Simulation summary

Q: What does bond-order (force field) give for Cd$_{4}$SeTe$_{3}$ (Pm, #6) (-1.5% biaxial strain parallel to (001)) (remark: without LO-TO splitting)?
A: The top zone-centre optical mode is 214 cm^-1.

Task: estimate the DFT-LDA result for Ti6CoCuRh4 (I4/mmm) (remark: doubtful).
Answer: magnetic moment per atom 0.06 Bohr magnetons per atom

Q: What does DFT-LDA give for In$_{4}$PSb$_{3}$ (R3m, #160) (-1.5% biaxial strain parallel to (0001))?
A: The electronic density of states near the Fermi level (within about 0.2 eV) is 0.047 states/eV per atom, the ΔE vs. the undeformed cell is 4.560 meV/atom and the direction-averaged in-plane stress σ$_{ip}$ (positive for tension) is -1.588 GPa.

Task: estimate the HSE06 hybrid DFT result for Pd5Ag (P4/mmm) (remark: without LO-TO splitting).
Answer: top zone-centre optical mode 203 cm^-1

Q: What does r2SCAN meta-GGA give for Co$_{3}$MoCr$_{2}$Ta$_{6}$ (Immm, #71)?
A: The V/N is 14.9 Å³ per atom.

Task: estimate the DFT (PBEsol) result for zinc selenide (ZnSe) (+4.5% uniaxial strain parallel to [110]).
Answer: ΔE vs. the undeformed cell 9.674 meV/atom and tension-positive uniaxial stress 3.249 GPa

Task: estimate the PET-MAD-S 1.6 (machine-learned potential) result for Hf4AlPC2 (P-6m2).
Answer: V/N 15.7 Å³ per atom

Q: What does DFT (PBEsol) give for rubidium dichloroiodide (RbICl$_{2}$) (R$\bar{3}$m, #166)?
A: The highest zone-center phonon frequency of the computed cell is 263.6 cm^-1.

Q: What does DFT (PBEsol) give for CuGe2Sb3 (Imm2)?
A: The formation energy is 0.11 eV atom⁻¹.

Q: What does HSE06 hybrid DFT give for TaTlSrBaO$_{6}$ (F$\bar{4}$3m, #216)?
A: The average electron effective mass is 0.36 m_e.

Task: estimate the PET-OMat-S (machine-learned potential) result for Li$_{2}$KCsTe$_{2}$ (P4mm, #99).
Answer: Hill-averaged shear modulus G$_{H}$ 8.09 GPa, Hill Young's modulus E$_{H}$ 20.29 GPa, C11 32.14 GPa, C12 7.00 GPa, C13 9.94 GPa and C33 14.08 GPa

Task: estimate the PET-OMat-S (machine-learned potential) result for Sn$_{3}$CdSe$_{4}$ (P4/mmm, #123) (+4.5% shear, axes [100] and [001]) (remark: without LO-TO splitting).
Answer: top zone-centre optical mode 140 cm^-1

Q: What does DFT (PBEsol) give for CuRb$_{3}$I$_{2}$ (Immm, #71) (cell parameters taken from Rb$_{3}$AuI$_{2}$)?
A: The calculated E$_{g}$ is 2.35 eV.

Task: estimate the HSE06 hybrid DFT result for delafossite CuGaO2 (R-3m) (+0.5% biaxial strain in the (10-10) plane).
Answer: lattice parameter c 17.22 Å, density ρ 6.208 g cm⁻³, average distance from each atom to its closest neighbor 1.894 Å, shortest bond length from Ga to its first coordination sphere 1.988 Å, longest center-to-vertex distance in the Ga coordination polyhedron 1.998 Å and ε$_{zz}$ (z normal to the (10$\bar{1}$0) plane) -0.366 %
As measured, unstrained CuGaO2 (3-layer polytype, R-3m) has a = 2.97, c = 17.17 Å (powder). As measured, unstrained CuGaO2 (R-3m) has a density of 6.034 g/cm³ (X-ray).

Q: What does DFT (PBEsol) give for MgCd3SeTe3 (R3m)?
A: The m$_{h}$* (harmonic average over directions) is 0.197 m_e, the Hill-averaged shear modulus G$_{H}$ is 14.09 GPa, the Hill Young's modulus E$_{H}$ is 37.99 GPa, the C11 is 65.23 GPa and the C12 is 32.67 GPa.

Q: What does SG4 give for CdSc2Ag (P4/mmm)?
A: The formation energy is -0.30 eV atom⁻¹.

Task: estimate the HSE06 hybrid DFT result for In2C3N6 (C2/m) (+3% uniaxial strain along [100], other dimensions held) (remark: without LO-TO splitting).
Answer: top zone-centre optical mode 2153 cm^-1

Q: What does r2SCAN+rVV10 give for vanadium monoselenide (VSe) (P$\bar{6}$m2, #187)?
A: The V/N is 15.3 Å³ per atom.
Experiment gives VSe (P63/mmc) a volume of 16.59 Å³/atom (diffraction).

Q: What does MACE-MPA-0 (machine-learned potential) give for pyrite-type magnesium peroxide (-0.5% biaxial strain parallel to (001))?
A: The V/N is 9.8 Å³ per atom.

Q: What does HSE06 hybrid DFT give for Mg3NSb (Pm-3m)?
A: The calculated minimum direct energy gap is 1.561 eV.
In the lab, Mg3NSb (Pm-3m) shows a smallest direct gap of 1.3 eV (film, 295 K, optical absorption onset).

Q: What does r2SCAN meta-GGA give for SrBaCsO$_{6}$I (R3, #146)?
A: The average ε$_{∞}$ is 3.111, the mean long-wavelength refractive index is 1.764 and the extraordinary minus ordinary refractive index is -0.061.

Q: What does HSE06 hybrid DFT give for Sn$_{4}$NiPd (P4/mmm, #123) (at 2 GPa) (remark: without LO-TO splitting)?
A: The top zone-centre optical mode is 181 cm^-1.

Task: estimate the r2SCAN meta-GGA result for Au$_{2}$BaSi (Pmmn, #59).
Answer: electronic density of states near the Fermi level (within about 0.2 eV) 0.497 states/eV per atom

Task: estimate the MACE-MPA-0 (machine-learned potential) result for InGa6P7 (R3m) (-1% biaxial strain in the (0001) plane) (remark: without LO-TO splitting).
Answer: top zone-centre optical mode 368 cm^-1

Q: What does r2SCAN meta-GGA give for Zn$_{2}$SeTe (P4/mmm, #123)?
A: The V/N is 21.2 Å³ per atom.

Q: What does r2SCAN meta-GGA give for YCo2P2 (I4/mmm)?
A: The formation energy is -1.05 eV atom⁻¹.

Q: What does r2SCAN meta-GGA give for RhMg$_{2}$ (C2/m, #12)?
A: The V/N is 16.9 Å³ per atom.

Q: What does r2SCAN meta-GGA give for SnCoSi (P2$_{1}$/m, #11)?
A: The electron-phonon resistivity at 300 K is 26.8 micro-ohm cm.

Task: estimate the r2SCAN meta-GGA result for InMn$_{2}$AgTe$_{4}$ (I$\bar{4}$2m, #121) (-1.5% biaxial strain parallel to (001)).
Answer: lowest optical phonon frequency at Γ (imaginary shown as negative) 36.82 cm^-1

Q: What does vdW-DF-C09 give for Zr4Mo (C2/m) (on the lattice of Ta4Mo)?
A: The electronic density of states near the Fermi level (within about 0.2 eV) is 1.132 states/eV per atom.

Task: estimate the r2SCAN meta-GGA result for cadmium indium sulfide (CdIn$_{2}$S$_{4}$) (I$\bar{4}$2m, #121) (+1.5% shear, axes [001] and [100]).
Answer: lowest optical phonon frequency at Γ (imaginary shown as negative) 67.47 cm^-1, average ε$_{∞}$ 5.413 and mean long-wavelength refractive index 2.327
In the lab, unstrained CdIn2S4 (Fd-3m) shows a refractive index of 2.55. In the lab, unstrained CdIn2S4 (Fd-3m) shows an electronic permittivity of 6.5.

Q: What does r2SCAN+D3(BJ)-ATM give for CuAgBa (P$\bar{6}$m2, #187)?
A: The formation energy is -0.10 eV atom⁻¹.